Simulation summary

Calculations on Mg2SiO4 (P-3m1, No. 164) with HSE yield a computed band gap of 6.67 eV. In experiments on Mg2SiO4 (forsterite, olivine, Pnma), the band gap is 8.8 eV (approximate). Calculations on PbC2O4 (C2/c) (+0.8% biaxial strain in the (010) plane) with OFR2 yield a computed band gap of 2.89 eV. With LDA, we obtain for ZnS (R3m, No. 160) (at the lattice parameters of ZnSe) a computed band gap of 1.42 eV. In the lab, unstrained ZnS (zinc-blende, F-43m) shows a band gap of 3.67 eV (298 K, direct, optical absorption). With r²SCAN-L, we obtain for Pb7SnSe8 (Fm-3m) (-1% biaxial strain in the (001) plane) a computed band gap of 0.21 eV. Calculations on Cu2BaSe2 (Pnma, No. 62) (+3% equibiaxial strain in (001)) with HSE yield a computed band gap of 1.72 eV. Experimentally, Cu2BaSe2 (Pnma) has an optical gap of 1.8 eV (roughly, at room temperature, by optical transmission and diffuse reflectance, on a polycrystal). Calculations on Au2CaGeS2Se2 (P21212, No. 18) with M06-2X yield a computed band gap of 4.33 eV. Calculations on Cr7CaO12 (Im-3, No. 204) with GGA-PBEsol yield a computed band gap of 0.00 eV. With AM05, we obtain for BaHfAsPO8 (Cm) (+0.8% biaxial strain in the (100) plane) a computed band gap of 4.44 eV. Calculations on Gd3CdO (R-3m, No. 166) (uniaxially strained by -3% along [0001], zero transverse strain) with HISS yield a computed band gap of 0.00 eV. Calculations on SnCd2Ag4GeS8 (Pm, No. 6) (pressure: 1.5 GPa) with r²SCAN0 yield a computed band gap of 2.55 eV. With WC, we obtain for HgMg5S4Te2 (P3m1, No. 156) a computed band gap of 0.48 eV. Calculations on Si3GeC6 (Cm, No. 8) (uniaxial strain ε = -2.4% along [100]) with HSE yield a computed band gap of 1.25 eV. Calculations on SnTlSbBr6 (P312, No. 149) (-1.2% equibiaxial strain in (0001)) with WC yield a computed band gap of 1.96 eV. With sX-LDA, we obtain for TaPb2ScO6 (P4/mbm, No. 127) (uniaxially strained by -3% along [100], zero transverse strain) a computed band gap of 2.31 eV. With GGA-PBEsol, we obtain for A15 Mo3Si (Pm-3n, No. 223) (uniaxial strain ε = -3% along [001]) a computed band gap of 0.00 eV. When unstrained Mo3Si (Pm-3n) is measured, the band gap is 0 eV (a metal, no gap). With LDA, we obtain for Bi-IV (Cmce, No. 64) (-0.75% equibiaxial strain in (010)) a computed band gap of 0.00 eV. Measurements on Bi (phase not stated) find a band gap of 0.8 eV (monolayer, planar honeycomb bonded to SiC(0001), topologically nontrivial gap).